Simulation summary

NbCoB2 (Pnma) | r²SCAN | volume 9.5 Å³ per atom; vs experiment: volume = 9.72 Å³/atom (diffraction)